SrSb2SnO6 [R3, no. 146] (at p = 4 GPa) was studied in HSE06 hybrid DFT, where its computed lowest direct bandgap equals 3.844 eV.
Within DFT (PBEsol), NaLi2V3O6 [Cm, no. 8] (remark: doubtful) is found to have an average ε∞ of 10.23 and a long-wavelength refractive index n∞ averaged over polarisation directions of 3.198.
Within DFT (PBEsol), AlGa2As2Sb [P3m1, no. 156] is found to have a Voigt–Reuss–Hill shear modulus of 34.05 GPa, a Young's modulus (Voigt–Reuss–Hill average) of 86.15 GPa, a C11 of 108.8 GPa, a C12 of 39.47 GPa, a C13 of 31.72 GPa and a C33 of 126.7 GPa.
SrCaI4 [P2/m] was studied in r²SCAN+D3(BJ), where its volume equals 43.1 A^3/atom.
Within rVV10, TeP2O6F2 [P-3, no. 147] is found to have a volume of 14.6 A^3/atom.
BeZn2SeTe2 [P3m1] was studied in DFT (PBEsol) (remark: doubtful), where its average ε∞ equals 8.188 and its long-wavelength refractive index n∞ averaged over polarisation directions equals 2.861.
anatase (titanium dioxide) (+1% uniaxial strain parallel to [110]) was studied in HSE06+BSE, where its electron–hole binding energy of the lowest direct excitonic state equals 0.360 eV, its lowest bright exciton energy equals 3.575 eV and its index of refraction n at a wavelength of 589 nm accounting for electron-hole attraction equals 2.582. In the lab, TiO2 (I41/amd) shows an exciton binding of 0.18 eV (for the direct exciton, relative to the direct gap, at 20 K, by photoemission and ellipsometry, on an n-doped single crystal). In the lab, unstrained TiO2 (anatase, I41/amd) shows a refractive index of 2.52 (powder, pigment).
ordered MgAs0.5P3.5 [P1, no. 1] (-1% biaxial strain parallel to (001)) was studied in DFT-LDA, where its volume equals 19.3 A^3/atom.
Within DFT (PBEsol), inverse perovskite La3InO (+1.5% uniaxial strain parallel to [110]) is found to have a softest optical mode frequency at q = 0 (negative if unstable) of 82.11 1/cm.
Within PET-OMat-S (machine-learned potential), ordered Sn0.5Ge2Si0.5N4 [R3m, no. 160] is found to have a softest optical mode frequency at q = 0 (negative if unstable) of 117.9 1/cm, a mean κ_lat (T = 300 K) of 19.45 W/(m·K), a κL (⊥ c, 300 K) of 17.93 W/(m·K), a κL,c(300 K) of 22.47 W/(m·K) and a lattice thermal conductivity (κxx + κyy + κzz)/3 at 300 K with one isotope per element of 20.56 W/(m·K).
Within PET-OMat-S (machine-learned potential), EuIr3B2 [P6/mmm] is found to have a bulk modulus K of 226 GPa.
ordered Ta3Se0.5S0.5 [Pm-3, no. 200] was studied in SevenNet-l3i5 (machine-learned potential) (remark: doubtful: the cell and its end members may not have kept one structure), where its energy of mixing ΔE_mix (reference states: Ta3Se and Ta3S, both in space group Pm-3n) equals 3.664 meV atom⁻¹.
WRu2Cu [P4/mmm, no. 123] (same cell size and shape as WPt2Cu) was studied in r2SCAN meta-GGA, where its ρ0λ along c equals 9.005 10⁻¹⁶ Ω m².
ScCo4Zn [F-43m, no. 216] was studied in MS-B86bl, where its density of states within about 0.2 eV of the Fermi energy equals 1.056 states/eV per atom, its spin polarisation near the Fermi level equals -66.51 % and its largest local magnetic moment (spin contribution) equals 1.526 μ_B.
Within r2SCAN meta-GGA, CuCdAlTe3 [Cm, no. 8] is found to have a softest optical mode frequency at q = 0 (negative if unstable) of 42.04 1/cm.
Within r2SCAN meta-GGA, Zr2InC [R3m] (on the lattice of Nb2InC) is found to have a ρph(300 K) in the ab plane of 8.590 μΩ·cm, a phonon-induced electrical resistivity in the c direction at 300 K of 63.08 μΩ·cm, an electron-phonon mass enhancement parameter λ of 0.151 and a mean free path of electrons at 300 K of 17.55 nm.
Within PET-OMat-S (machine-learned potential), ordered K0.5Li0.5SnBr3 [R3, no. 146] is found to have a volume of 34.8 A^3/atom.
Within PET-MAD-S 1.6 (machine-learned potential), CsInSe2 [C2/c] is found to have a volume of 37.9 A^3/atom.
Within DFT (PBEsol), ordered Ga0.8Al0.2Sb0.6As0.4 [Imm2, no. 44] is found to have an elastic-constant Debye temperature TD of 284.5 K.
Within rVV10, TiSn3Te7S [Pm, no. 6] is found to have a calculated density of 5.765 g/cc, an average nearest-neighbor distance of 2.840 Å, a cell length a of 6.248 Å, a b lattice parameter of 4.051 Å, a lattice constant c of 15.18 Å and a β (conventional cell) of 94.85 deg.
PdPbCl6 [R-3m] was studied in r2SCAN meta-GGA (remark: doubtful), where its reciprocal of the direction-averaged inverse hole effective mass equals 3.825 mₑ.
TaCo2Al [P4/mmm, no. 123] was studied in PBEsol+DMFT, where its max. long-lived d moment (PM state) equals 0.152 μ_B, its max. d-shell μ_inst equals 1.397 μ_B and its effective mass enhancement equals 1.270.
CoZn2 [P-3m1] was studied in r2SCAN meta-GGA, where its volume equals 12.8 A^3/atom.
Within DFT (PBEsol), Sr2ScO3Cl [P4/nmm] (-1.5% uniaxial strain along [110]) is found to have an energy difference ΔE with respect to the unstrained lattice of 1.904 meV atom⁻¹ and a longitudinal stress in uniaxial tension (+) or compression (−) of -2.492 GPa.
Within B3PW91, CuAu-type copper gallium sulfide is found to have a computed band gap Eg of 2.04 eV. As measured, CuGaS2 (I-42d) has a band gap of 2.46 eV (single crystal, 110 K, direct, A transition, E parallel c, stoichiometric yellow crystal, reflection).
Within DFT (PBEsol), V2Ag3Au5 [Amm2, no. 38] is found to have a spin polarisation near the Fermi level of 10.98 %.
Within r²SCAN+rVV10, TiAu2 [I4/mmm, no. 139] is found to have a net magnetic moment μ of 0.17 Bohr magnetons per atom.
ZnAl2TiO6 [R3, no. 146] was studied in DFT (PBEsol), where its volume equals 9.3 A^3/atom.
Within DFT (PBEsol), HgInPS [R3m, no. 160] (remark: without LO-TO splitting) is found to have a highest-frequency Γ mode without LO–TO splitting of 322 1/cm.
Within DFT (PBEsol), Cs2NaIrCl6 [Fm-3m, no. 225] is found to have an effective mass of electrons of 0.63 mₑ.
Within optB88-vdW, Ni2CuAl5 [Pm] is found to have a density of states within about 0.2 eV of the Fermi energy of 0.358 states/eV per atom.
Within DFT-LDA, CdHg2S3 [Imm2, no. 44] (remark: doubtful: it includes the strain energy of another functional's geometry) is found to have a formation energy from the elements of -0.37 eV per atom.